DFT results

compound; symmetry; case; measured; method; remark; result
C1 N2 Zr3(001) surface; No. 71; 19.5 Å slab; -; DFT-PBEsol; -; density of states within about 0.2 eV of the Fermi level 0.304 states/eV per atom
Al2 As1 In1 P2; No. 156; Si on the P site (SiP) (next to 4 Al), 1 out of 8; -; DFT-r2SCAN; doubtful: it includes the strain energy of another functional's geometry; substitution energy 2.4 eV
stishovite (SiO2); No. 136; (001) surface plane, 5.4 Å slab; SiO2 (amorphous): ionisation energy 9.4 eV; HSE06@PBE; -; ionization energy 9.3 eV
SrCa3Si8; C222; -; -; PBE+D3(BJ); doubtful; density of states within about 0.4 eV of the Fermi level 0.279 states/eV per atom
Heusler LiIrGa2(110) surface; -; 8.5 Å slab; -; DFT (LDA); -; work function 4.5 eV
Al1 In1 O3; No. 155; -; -; DFT-PBEsol; -; "elastic constant C13 121.3 GPa; elastic constant C33 293.7 GPa; elastic constant C44 82.99 GPa"
Ge3Si2; R-3m; neutral Ge vacancy (next to 4 Si), 30-atom cell, Ge-rich; -; DFT-PBEsol; -; formation energy 3.3 eV
As1 Mo1 P1; No. 8; -; -; PET-MAD-S 1.6 (machine-learned potential); -; bulk modulus 136 GPa
FeCSe3; R-3c; Sb substituting for C, 1 in 6; -; DFT-PBEsol; -; "lattice constant a 5.812 Å; lattice constant c 17.26 Å; mean distance from the doped site to its 3 nearest neighbours 2.577 Å; change in volume per atom 5.021 %"
ordered Ge0.5SiSn0.5C; No. 8; neutral missing C atom (VC) (next to 3 Si and 1 Sn), 36-atom host supercell; -; DFT-r2SCAN; -; density of states within about 0.4 eV of the Fermi level 0.139 states/eV per atom
HfZr2CN2; P-3m1; (10-10) surface, 11.2 Å film; -; DFT-PBE; -; work function 3.1 eV
β-Ag2Se; -; -; volume 19.86 Å³/atom (290 K, diffraction); DFT-PBEsol; -; volume 19 Å³ per atom
PbCdTe2; R-3m; (11-20) surface, 8.7 Å film; -; DFT-PBEsol; -; ionization energy 4.7 eV
defect chalcopyrite ZnGa2S4; No. 82; neutral S interstitial (S_i), relative to the pure elements, supercell of 35 atoms; -; DFT-r2SCAN; -; formation energy 2.1 eV
ordered Zr0.5Ti0.5Si2(110) surface; No. 22; 4.3 Å slab; -; DFT-r2SCAN; doubtful: it includes the strain energy of another functional's geometry; surface energy 1.8 J/m²
In2GaSb3; Cm; Ge substituting for Ga, 1 in 5; -; DFT-r2SCAN; doubtful; substitution energy 0.9 eV
Nb1 S2 Se2 W1; No. 8; 2D sheet, number of layers: 2; -; PBE+D3(BJ); -; "mean distance to the nearest neighbour 2.471 Å; height between the outermost atoms 9.540 Å; mean spacing of the layers 6.119 Å"
ScMn2 Laves phase(10-10) surface; -; 12.6 Å slab; -; DFT-PBEsol; doubtful; "mean distance to the nearest neighbour 2.436 Å; distance between the film's outermost nuclei 11.38 Å; shortest distance between two atoms 2.144 Å"
ordered Hf0.5Zr0.5S1.5Se0.5; No. 6; 2D sheet, 1L nanosheet; -; PBE+D3(BJ); -; "mean distance to the nearest neighbour 2.563 Å; height between the outermost atoms 3.078 Å; lattice constant a 3.660 Å; lattice constant b 6.326 Å"
TlAuP2; R3m; neutral P-on-Tl antisite, 28-atom cell; -; DFT-PBEsol; -; density of states within about 0.4 eV of the Fermi level 0.500 states/eV per atom
ordered Sc0.25Ga0.25Al0.5N; No. 99; -; -; DFT-PBE; -; "lattice constant a 3.030 Å; lattice constant c 8.428 Å; density 4.821 g/cm³; mean distance to the nearest neighbour 2.022 Å; mean distance from Sc to its 6 nearest neighbours 2.173 Å"
PtPdNi2; Pmmm; (110) surface, 6.5 Å film; -; EAM (force field); -; surface energy 2.0 J/m²
InGaSeTe; P3m1; sheet, 3 layers; -; PBE+D3(BJ); -; "mean distance to the nearest neighbour 2.640 Å; height between the outermost atoms 21.82 Å; mean spacing of the layers 8.251 Å"
Fe2Co3PtNi2; Pmmm; Mn substituting for Fe (next to 4 Co, 4 Ni and 4 Pt), 12.5% Mn; -; DFT-r2SCAN; -; "density of states within about 0.4 eV of the Fermi level 0.656 states/eV per atom; spin polarisation near the Fermi level -58.44 %; net spin moment of the cell 52.32 μB; largest spin moment on one atom 3.536 μB"
Pt3 Ru5; No. 5; -; -; MACE-MPA-0 (machine-learned potential); -; "shear modulus (Hill average) 148.3 GPa; Young's modulus (Hill average) 384.2 GPa"
O1 Te1 V1(100) surface; No. 65; 9.6 Å slab; -; DFT-PBE; -; "density of states within about 0.2 eV of the Fermi level 0.631 states/eV per atom; spin polarisation near the Fermi level 73.67 %; largest spin moment on one atom 1.649 μB"
Ge1 Si3 Ta1 Ti1(100) surface; No. 5; 8.5 Å slab; -; DFT-PBE; -; work function 4.2 eV
Zn3CdSe4; P-43m; -; -; Stillinger-Weber (force field); -; "longitudinal speed of sound in a polycrystal 4.460 km/s; transverse speed of sound in a polycrystal 2.376 km/s; elastic Debye temperature 274.3 K"
O2 Zr1; No. 137; Hf on the Zr site (HfZr), 1 out of 8; -; DFT-r2SCAN; -; "lattice constant a 3.598 Å; lattice constant c 5.219 Å; mean distance from the doped site to its 4 nearest neighbours 2.051 Å; change in volume per atom -0.415 %"
Co6Pd; C2/m; -; -; MACE-MPA-0 (machine-learned potential); -; bulk modulus 190 GPa
marcasite-type CuSe2; -; Cd on the Cu site (CdCu), 1 out of 8; -; DFT-PBEsol; -; density of states within about 0.4 eV of the Fermi level 0.426 states/eV per atom
Bi2 Ge2 S1 Se1 Te3; No. 8; -; -; DFT (LDA); doubtful: it includes the strain energy of another functional's geometry; energy of mixing from Ge2Bi2Se2Te3 and Ge2Bi2S2Te3 in the Cm structure 2.470 meV/atom